4H-Ge [P6$_3$/mmc, no. 194] by r2SCAN meta-GGA => theoretical smallest direct gap 0.246 eV
M-type LuO$_4$Ta [C2/c, no. 15], -1.5% biaxial strain in the (010) plane by HSE06@PBE => theoretical smallest direct gap 6.115 eV
monoclinic AlAs$_4$Ga$_3$ [Cm, no. 8], -1.5% biaxial strain in the (010) plane by HSE06@PBE => theoretical smallest direct gap 1.411 eV; vs experiment: Ga0.75Al0.25As (alloy, F-43m): band gap = 1.81 eV (film, 300 K, direct, reflectivity)
rhombohedral Al$_4$InP$_5$ [R3m, no. 160] by AM05 => theoretical smallest direct gap 1.987 eV
cubic MoNa$_2$O$_4$ [Fd$\bar{3}$m, no. 227], -1.5% biaxial strain in the (111) plane by DFT (PBE) => theoretical smallest direct gap 4.362 eV; vs experiment: unstrained MoNa2O4 (Fd-3m): optical gap = 4.57 eV (absorption edge from [F(R)hv]^2 plot, UV-Vis diffuse reflectance)
InGaN2 [P3m1] by DFT (PBEsol) => theoretical smallest direct gap 0.302 eV; vs experiment: In0.5Ga0.5N (alloy, wurtzite, P63mc): band gap = 1.75 eV (film, 295 K, optical absorption)
tetragonal CdCs$_2$I$_6$Sn [P4/m, no. 83], +0.75% biaxial strain in the (100) plane by DFT (PBE) => theoretical smallest direct gap 1.511 eV
wurtzite LiF [P63mc] by B3LYP => theoretical smallest direct gap 10.36 eV; vs experiment: LiF (Fm-3m): band gap = 13.6 eV (direct, at zone centre)
orthorhombic AlCNa$_3$Se [Ima2, no. 46], +2% biaxial strain in the (001) plane, other dimensions held by HSE06@PBE => theoretical smallest direct gap 1.547 eV
tetragonal BaO$_3$Zr [I4/mcm, no. 140] by DFT (PBEsol) => theoretical smallest direct gap 3.115 eV; vs experiment: BaO3Zr (cubic perovskite, Pm-3m): smallest direct gap = 4.86 eV (UV-visible transmittance)
Ga5AlAs6 [P3m1], -2.4% biaxial strain in the (0001) plane by GLLB-SC => theoretical smallest direct gap 1.390 eV
monoclinic AgLiSe [P2$_1$, no. 4] by r2SCAN meta-GGA => theoretical smallest direct gap 0.301 eV
Ge3N4 [P31c], +1% uniaxial strain along [0001] by optB88-vdW => theoretical smallest direct gap 2.097 eV
tetragonal BaO$_6$PbTi$_2$ [P4/mmm, no. 123], -2.25% biaxial strain in the (001) plane by DFT (PBEsol) => theoretical smallest direct gap 1.953 eV
trigonal Al$_2$GaInP$_4$ [P3m1, no. 156] by HSE06@PBE => theoretical smallest direct gap 1.980 eV
rhombohedral AlIn$_2$N$_4$Sc [R3m, no. 160], +1% biaxial strain in the (0001) plane by DFT-LDA => theoretical smallest direct gap 1.618 eV